Computed values

When La₃CuN₃ [P4/mmm, tetragonal] is calculated with r2SCAN+rVV10, the density is 7.06 g/cm³, the energy above competing phases is 27 meV/atom, the cohesive energy is 5.80 eV/atom and the states at Fermi level is 0.19 per eV per atom.
We ran DFT (r2SCAN) on the (101) surface of Nb2VC2 [C2/m] and found that its surface energy is 2.36 J/m².
We ran DFT (r2SCAN) on TmAgTe₂ [P-42₁m, tetragonal] and found that its formation energy is -1.06 eV per atom.
We ran DFT (r2SCAN) on TbVO3 [Pnma] and found that its volume is 11.3 Å³ per atom.
We ran r2SCANh on Ca₂MoO₅ [C2, monoclinic] and found that its calculated least direct gap is 4.28 eV, its calculated band gap with spin-orbit coupling is 4.18 eV, its density is 3.55 g/cm³ and its energy above competing phases is 73 meV/atom.
When Sc3Ti5N8 [R-3m] (gap: HSE06) is calculated with an index that was given by hand (remark: with an index that was given by hand), the mask's difference in best focus between two pitches is 7.0 nm, the thickness for an optical density of 3 at 193 nm is 70 nm, the contrast of the mask's dense lines is 99.4 %, the film's refractive index n at 193 nm is 2.20 and the film's extinction coefficient k at 193 nm is 1.50.
We ran DFT (PBEsol) on Ni₇Si [Fm-3m, cubic] and found that its mean spin polarisation of a current that phonons alone scatter is 61 %, its largest spin polarisation along any direction of a current that phonons alone scatter is 61 %, its size of the mean spin polarisation of a current that phonons alone scatter is 61 % and its phonon-limited resistivity at 300 K along the best direction is 8.57 μΩ cm.
We ran AMSET without the carriers' screening of phonons (r2SCAN's bands fitted to HSE06's, with spin-orbit coupling) on MgCN₂ [R-3m, rhombohedral] (temperature: 900, bands: hse06, carriers: holes, doping: 19) and found that its Seebeck coefficient with 10¹⁹ holes per cm³ at 900 K by AMSET is 570 μV/K, its peak power factor with holes at 900 K by AMSET is 5.4 μW/(cm K²), its peak power factor with holes at 900 K by AMSET along the best axis is 5.9 μW/(cm K²), its ratio of the best axis's peak power factor with holes at 900 K by AMSET to the worst axis's at that doping is 1.2 and its peak figure of merit with holes at 900 K for an assumed lattice is 0.39.
We ran DFT (r2SCAN) on Ag₆InF₁₂ [R-3, rhombohedral] and found that its volume is 14.8 Å³ per atom.
We ran r2SCAN, with independent particles on ReBe2 [P63/mmc] (gap: HSE06, wavelength: 193, period: 100, width: 30, height: 150) and found that its film's refractive index n at 193 nm is 1.57 and its film's extinction coefficient k at 193 nm is 1.98.
We ran DFT (PBEsol) on YCo2Ge2 [I4/mmm] and found that its bulk modulus is 143 GPa.
We ran DFT (r2SCAN) on NaInSi₂O₆ clinopyroxene and found that its magnetic moment is 0.00 μB per atom.
We ran hybrid DFT (HSE06) on AlGeSe [R-3m, rhombohedral] and found that its calculated band gap is 1.38 eV.
When Cd₄ZnTe₅ [R3m, rhombohedral] is calculated with a photodiode's simulation (drift-diffusion, with HSE06's gap and carriers and r2SCAN's spectrum), the photodiode bandwidth is 6.74 GHz, the bandwidth-efficiency product is 3.93 GHz, the saturation current density is 1105.5 A/cm² and the quantum efficiency at 850 nm is 58 %.
We ran DD-r2SCANH with spin-orbit coupling on BiVO4 [Pnna] and found that its calculated band gap is 3.45 eV.
When the NaCa₂OsO₆(10-1) surface [P2₁/c, monoclinic] is calculated with DFT (r2SCAN), the surface energy is 0.87 J/m².
When Ni₃(PO₄)(P₂O₇) [P2₁/c, monoclinic] is calculated with r2SCAN+U, the volume is 11.5 Å³ per atom.
We ran r2SCAN+rVV10 on the MgCd₂ZnS₄(110) surface [I-4, tetragonal] and found that its surface energy is 0.66 J/m².
We ran r2SCAN+rVV10 on ottemannite Sn₂S₃ [Pnma, orthorhombic] and found that its formation energy is -0.52 eV per atom. In experiments on it, the formation enthalpy is -263.6 kJ/mol (orthorhombic, 298 K).
We ran r2SCAN+rVV10 on the β-V₂O₅(001) surface and found that its surface energy is 0.20 J/m².
When Na₂InTi(PO₄)₃ [Cc, monoclinic] is calculated with DFT (r2SCAN), the magnetic moment is 0.00 μB per atom.
When Bi₂SeS₂ [R-3m, rhombohedral] is calculated with Boltzmann equation in r2SCAN+rVV10, the share of the lattice thermal conductivity that is tunnelling between modes at 300 K by the Boltzmann equation in r2SCAN is 6.00 %, the ratio of the best direction's lattice thermal conductivity to the worst's at 300 K by the Boltzmann equation in r2SCAN is 3.38, the lattice thermal conductivity in its worst direction at 300 K by the Boltzmann equation in r2SCAN is 0.92 W/(m K), the mean width of the phonons, as a share of their frequency, at 300 K by the Boltzmann equation in r2SCAN is 3.50 % and the mean lattice thermal conductivity in r2SCAN with dispersion forces at 300 K is 2.38 W/(m K). In experiments on Bi2SeS2 (Pnma), the thermal conductivity is 0.72 W/(m K) (polycrystal, 98% dense, 295 K, less the electrons' part, laser flash).
We ran r2SCAN+rVV10 on 2H-YCuO₂ and found that its volume is 15.2 Å³ per atom.
When Na₂HfSi₂O₇ [P-1, triclinic] is calculated with DFT (r2SCAN), the volume is 12.4 Å³ per atom. Experiment gives it a volume of 12.39 Å³/atom (293 K, diffraction).
We ran Boltzmann equation in PBEsol on Ca₂GeO₄ [Pnma, orthorhombic] (temperature: 300) and found that its mean lattice thermal conductivity at 300 K by the Boltzmann equation in PBEsol is 6.23 W/(m K), its lattice thermal conductivity in its worst direction at 300 K by the Boltzmann equation in PBEsol is 4.57 W/(m K), its ratio of the best direction's lattice thermal conductivity to the worst's at 300 K by the Boltzmann equation in PBEsol is 1.56, its mean width of the phonons, as a share of their frequency, at 300 K by the Boltzmann equation in PBEsol is 1.76 % and its share of the lattice thermal conductivity that is tunnelling between modes at 300 K by the Boltzmann equation in PBEsol is 6.15 %. Measurements on Ca2GeO4 (cunyite, Pnma) find a thermal conductivity of 0.03 W/(cm K) (298 K, Cr4+-doped laser crystal).
We ran r2SCAN+rVV10 on KWSbO₆ [Ima2, orthorhombic] and found that its magnetic moment is 0.00 μB per atom.
We ran Boltzmann equation in the hybrid HSE06 on InAlSb₂ [R3m, rhombohedral] and found that its share of the lattice thermal conductivity that is tunnelling between modes at 300 K by the Boltzmann equation in HSE06 is 0.20 %, its ratio of the best direction's lattice thermal conductivity to the worst's at 300 K by the Boltzmann equation in HSE06 is 1.40, its lattice thermal conductivity in its worst direction at 300 K by the Boltzmann equation in HSE06 is 14.73 W/(m K), its mean width of the phonons, as a share of their frequency, at 300 K by the Boltzmann equation in HSE06 is 0.46 %, its mean lattice thermal conductivity at 300 K by the Boltzmann equation in HSE06 is 18.69 W/(m K) and its mean lattice thermal conductivity in HSE06 at 300 K in grains of 20 nm is 3.3 W/(m K).
When orthorhombic ZnSiN₂ (gap: HSE06) is calculated with the Bethe-Salpeter equation (on r2SCAN's bands), the binding energy of the lowest singlet exciton by the Bethe-Salpeter equation is 0.183 eV, the height of the first bright exciton above the lowest singlet is 0.000 meV, the separation of the lowest singlet from the first that isn't dark is 0.000 meV, the total oscillator strength of the first bright exciton is 0.27 per nm³ and the best-polarised oscillator strength of the first bright exciton is 0.8 per nm³.
When Nb₅Te₄ [I4/m, tetragonal] is calculated with DFT (r2SCAN), the volume is 23.9 Å³ per atom. In the lab, it shows a volume of 21.63 Å³/atom (diffraction).
We ran DFT (r2SCAN) on YNiGe [Pnma, orthorhombic] and found that its bulk modulus is 112 GPa.
We ran DFT (r2SCAN) on the LaCuAl₆(112) surface [P4/mmm, tetragonal] and found that its surface energy is 1.04 J/m².
We ran perturbation theory (r2SCAN) on zircon-type ThGeO₄ and found that its electronic permittivity, as AMSET was given it is 3.7.